Computed values

compound, space group, experimental value, functional, result
tetragonal thallium selenoiodide, P4/mnc, "a = 9.178, c = 9.675 Å (diffraction)", rVV10, lattice parameter a 9.260 Å; c 9.781 Å
Rb3Ta2AsS11, Cc, -, DFT-r2SCAN, lattice parameter a 14.646 Å; lattice constant b 13.159 Å; c 9.747 Å; lattice angle β 98.63 degrees
MgCu2-type HfMo2, -, "a = 7.555 Å (η, MgCu2 type)", rev-vdW-DF2, lattice parameter a 7.528 Å
orthorhombic lanthanum scandate, -, "a = 5.794, b = 8.095, c = 5.678 Å (295 K, on the paper's own axes)", BLYP, lattice parameter a 5.903 Å; lattice constant b 8.229 Å; c 5.751 Å
orthorhombic strontium metatantalate, Pnma, "a = 11.013, b = 7.632, c = 5.621 Å (diffraction, on the paper's own axes)", revPBE+D3, lattice parameter a 11.072 Å; lattice constant b 7.658 Å; c 5.633 Å
antifluorite Rb2S, Fm-3m, a = 7.65 Å (antifluorite), RPBE, lattice parameter a 8.019 Å
triclinic Cu6 La4 Mn1 S10, P-1, -, vdW-DF3-opt2, lattice parameter a 6.511 Å; lattice constant b 7.289 Å; c 8.785 Å; interaxial angle alpha 83.35 degrees; lattice angle β 74.33 degrees; unit-cell parameter γ 89.87 degrees
MgCu2-type GdAl2, -, a = 7.9 Å (powder), vdW-DF2, lattice parameter a 8.013 Å
hexagonal potassium nonahydridorhenate, P-62m, "a = 9.599, c = 5.549 Å (diffraction)", DFT (LDA), lattice parameter a 9.248 Å; c 5.351 Å
R-phase bismuth ferrite, -, "a = 5.563, c = 13.829 Å (rhombohedral, ceramic, X-ray diffraction)", DFT-PBE, lattice parameter a 5.620 Å; c 14.035 Å
hcp lutetium, -, "a = 3.5, c = 5.5 Å (hcp)", DFT-r2SCAN, lattice parameter a 3.475 Å; c 5.603 Å
hetaerolite (zinc manganite), -, a = 8.087 Å (tetragonally distorted spinel), revPBE+D3, lattice parameter a 5.716 Å; c 9.374 Å
inverse spinel nickel ferrite, Imma, -, optB88-vdW, lattice parameter a 5.868 Å; lattice constant b 5.913 Å; c 8.266 Å
β-cadmium tellurite, -, "a = 7.458, b = 14.522, c = 11.046 Å (293 K, diffraction, on the paper's own axes)", revPBE+D3, lattice parameter a 7.421 Å; lattice constant b 14.542 Å; c 11.105 Å
monoclinic boron sulfide, -, -, vdW-DF3-opt2, lattice parameter a 3.887 Å; lattice constant b 10.711 Å; c 18.593 Å; lattice angle β 98.42 degrees
stibnite (antimony trisulfide), -, "a = 11.282, b = 3.83, c = 11.225 Å (diffraction, on the paper's own axes)", optB88-vdW, lattice parameter a 11.513 Å; lattice constant b 3.893 Å; c 11.209 Å